Calculated properties

Within MACE-MPA-0 (machine-learned potential), SnGe2 (space group I4/mmm) (remark: doubtful: it relaxed to a cell whose proportions differ from the given one's by over 8%) is found to have a relative total energy (P3m1 phase taken as zero) of 179.4 meV/atom.
Within rev-vdW-DF2, Ti2Nb2CoRu3 (space group Fmmm) (remark: doubtful) is found to have an electronic density of states near the Fermi level (within about 0.2 eV) of 1.153 states/eV per atom.
Within PBEsol, AsTaO2Se2 (space group Cmmm) is found to have a mean atomic volume of 17.2 Å3/atom.
Cd3SeTe2 (space group C222) (-3% biaxial strain in the (100) plane) was studied in bond-order (force field) (remark: doubtful: it relaxed to a cell whose proportions differ from the given one's by over 8%), where its mean atomic volume equals 27.7 Å3/atom.
B2 TiCo (-0.75% uniaxial strain along [111]) was studied in PBE (remark: doubtful), where its mean atomic volume equals 13.1 Å3/atom.
Na2Cr2O3F2 (space group C2/m) was studied in r2SCAN, where its net spin moment equals 0.67 μB per atom.
Within r2SCAN, B1 InSb is found to have a density ρ of 6.959 g/cm3, an average nearest-neighbor distance of 3.045 Å, a unit cell dimension a of 6.089 Å and a mean distance d_avg of the 6 nearest atoms from the Sb site of 3.045 Å. Experiment gives InSb (F-43m) a density of 5.77 g/cm³ (300 K).
Ta2O5 (space group Pmm2) was studied in PBEsol, where its theoretical smallest direct gap equals 2.613 eV. Experiment gives Ta2O5 (Amm2) a band gap of 4.0 eV (powder, diffuse reflectance).